Computed values

PBE gives rutile FeF2 [P42/mnm, No. 136] (strained +2.25% in shear between [110] and [001]) a calculated smallest direct gap of 0.418 eV.
In experiments on InN (P63mc), the volume is 15.39 Å³/atom (diffraction). PW91 predicts that wurtzite InN [P63mc, No. 186] has a volume of 16.0 Å³/atom.